At the r²SCAN+U with independent particles and r²SCAN+U's gap, at long wavelengths level, monoclinic WNiO4 shows a long-wave birefringence by independent particles of 0.139 and a long-wave refractive index by independent particles of 2.38.

At the r²SCAN with independent particles and HSE06's gap, at long wavelengths level, PdSe2O5 in C2/c shows a long-wave birefringence by independent particles of 0.039 and a long-wave refractive index by independent particles of 2.03.

According to r²SCAN with independent particles and HSE06's gap, at long wavelengths, orthorhombic ordered Mg0.5Zn0.5Se in Pmn2_1 has a long-wave birefringence by independent particles of 0.015 and a long-wave refractive index by independent particles of 2.26.

At the r²SCAN+U with independent particles and r²SCAN+U's gap, at long wavelengths level, monoclinic Sr2CuP2O8 in C2/m shows a long-wave birefringence by independent particles of 0.086 and a long-wave refractive index by independent particles of 1.72.

According to r²SCAN+U with independent particles and r²SCAN+U's gap, at long wavelengths, double perovskite MoNiBa2O6 has a long-wave birefringence by independent particles of 0.001 and a long-wave refractive index by independent particles of 2.41.

At the r²SCAN with independent particles and HSE06's gap, at long wavelengths level, rhombohedral AlCdSbTe in R3m shows a long-wave birefringence by independent particles of 0.065 and a long-wave refractive index by independent particles of 2.92.

At the r²SCAN with independent particles and HSE06's gap, at long wavelengths level, tetragonal In5AgSe8 in P-42m shows a long-wave birefringence by independent particles of 0.034 and a long-wave refractive index by independent particles of 2.66.

At the r²SCAN with independent particles and HSE06's gap, at long wavelengths level, Sr3GeO in Pnma shows a long-wave birefringence by independent particles of 0.012 and a long-wave refractive index by independent particles of 3.34.

According to r²SCAN+rVV10 with independent particles and HSE06's gap, at long wavelengths, tetragonal ZnHgCa2S4 in I-42m has a long-wave birefringence by independent particles of 0.065 and a long-wave refractive index by independent particles of 2.21.

According to r²SCAN with independent particles and HSE06's gap, at long wavelengths, monoclinic MgCu2SiTe3Se in Cm has a long-wave birefringence by independent particles of 0.143 and a long-wave refractive index by independent particles of 2.86.

According to r²SCAN+rVV10 with independent particles and HSE06's gap, at long wavelengths, rhombohedral ordered MgTe0.5Se0.5 in R3m has a long-wave birefringence by independent particles of 0.007 and a long-wave refractive index by independent particles of 2.20.

According to r²SCAN+rVV10 with independent particles and HSE06's gap, at long wavelengths, rhombohedral Cu2Li7N3 in R-3m has a long-wave birefringence by independent particles of 0.651 and a long-wave refractive index by independent particles of 2.53.

At the r²SCAN+rVV10 with independent particles and HSE06's gap, at long wavelengths level, Li2BeSiS4 in Pc shows a long-wave birefringence by independent particles of 0.013 and a long-wave refractive index by independent particles of 2.11.

At the r²SCAN+U with independent particles and r²SCAN+U's gap, at long wavelengths level, alpha-MoMnO4 shows a long-wave birefringence by independent particles of 0.037 and a long-wave refractive index by independent particles of 2.15. Measurements on it find a refractive index of 2.11 (mean index, strongly birefringent).

According to r²SCAN+rVV10 with independent particles and HSE06's gap, at long wavelengths, orthorhombic Mg2GeSiN4 in Pmn2_1 has a long-wave birefringence by independent particles of 0.042 and a long-wave refractive index by independent particles of 2.04.

According to r²SCAN+rVV10 with independent particles and HSE06's gap, at long wavelengths, orthorhombic NbLiRb2S4 in Fddd has a long-wave birefringence by independent particles of 0.070 and a long-wave refractive index by independent particles of 2.06.

According to r²SCAN with independent particles and HSE06's gap, at long wavelengths, tetragonal Y2O2Te in I4/mmm has a long-wave birefringence by independent particles of 0.242 and a long-wave refractive index by independent particles of 2.50.

According to r²SCAN+U with independent particles and r²SCAN+U's gap, at long wavelengths, HfVO4 in P2/c has a long-wave birefringence by independent particles of 0.164 and a long-wave refractive index by independent particles of 2.45.

According to r²SCAN with independent particles and HSE06's gap, at long wavelengths, SrCaYBiO6 in P-1 has a long-wave birefringence by independent particles of 0.023 and a long-wave refractive index by independent particles of 1.98.

According to r²SCAN+U with independent particles and r²SCAN+U's gap, at long wavelengths, columbite Nb2CuO6 has a long-wave birefringence by independent particles of 0.068 and a long-wave refractive index by independent particles of 2.41.

At the r²SCAN+U with independent particles and r²SCAN+U's gap, at long wavelengths level, Magnéli phase V9O17 shows a long-wave birefringence by independent particles of 0.701 and a long-wave refractive index by independent particles of 3.81.

At the r²SCAN+U with independent particles and r²SCAN+U's gap, at long wavelengths level, NdCu3Ga4O12 in Im-3 shows a long-wave birefringence by independent particles of 0.000 and a long-wave refractive index by independent particles of 2.75.

At the r²SCAN with independent particles and HSE06's gap, at long wavelengths level, orthorhombic Mg3Te2Se in Cmc2_1 shows a long-wave birefringence by independent particles of 0.019 and a long-wave refractive index by independent particles of 2.23.

According to r²SCAN with independent particles and HSE06's gap, at long wavelengths, orthorhombic Au2Se3O10 in Cmc2_1 has a long-wave birefringence by independent particles of 0.216 and a long-wave refractive index by independent particles of 2.02.

According to r²SCAN with independent particles and HSE06's gap, at long wavelengths, CaFe2O4-type Y2SrO4 has a long-wave birefringence by independent particles of 0.034 and a long-wave refractive index by independent particles of 1.90.

At the r²SCAN with independent particles and HSE06's gap, at long wavelengths level, monoclinic ordered Ga0.25Al0.75N in Pm shows a long-wave birefringence by independent particles of 0.033 and a long-wave refractive index by independent particles of 2.05.

According to r²SCAN+U with independent particles and r²SCAN+U's gap, at long wavelengths, triclinic CuGd3O6 in P-1 has a long-wave birefringence by independent particles of 0.600 and a long-wave refractive index by independent particles of 2.49.

At the r²SCAN with independent particles and HSE06's gap, at long wavelengths level, orthorhombic TiRaO3 in Amm2 shows a long-wave birefringence by independent particles of 0.097 and a long-wave refractive index by independent particles of 2.16.

At the r²SCAN with independent particles and HSE06's gap, at long wavelengths level, monoclinic W2YKO8 in C2/m shows a long-wave birefringence by independent particles of 0.017 and a long-wave refractive index by independent particles of 2.03. Measurements on W2YKO8 (C2/c) find a refractive index of 2.053 (at 1060 nm, greatest principal value, Sellmeier fit to minimum-deviation measurements).

According to r²SCAN with independent particles and HSE06's gap, at long wavelengths, orthorhombic CdP2 in Pna2_1 has a long-wave birefringence by independent particles of 0.085 and a long-wave refractive index by independent particles of 2.89. In experiments on CdP2 (P43212), the refractive index is 3.422 (single crystal, at 632.8 nm, in the basal plane, 293 K).

According to r²SCAN+rVV10 with independent particles and HSE06's gap, at long wavelengths, K2AgIrCl6 in P-3m1 has a long-wave birefringence by independent particles of 0.042 and a long-wave refractive index by independent particles of 1.81.

At the r²SCAN with independent particles and HSE06's gap, at long wavelengths level, rhombohedral MnZnO3 in R-3 shows a long-wave birefringence by independent particles of 0.096 and a long-wave refractive index by independent particles of 2.43.